Calculated properties

Compound; Theory; Drude plasma energy (mean over directions) [eV]; Resistivity times mean free path, ρλ (mean over directions) [10⁻¹⁶ Ω m²]; lab value
face-centered cubic palladium; LDA (VWN); 7.497; 4.030; plasma energy 5.46 eV (Drude fit by eye to infrared optical constants)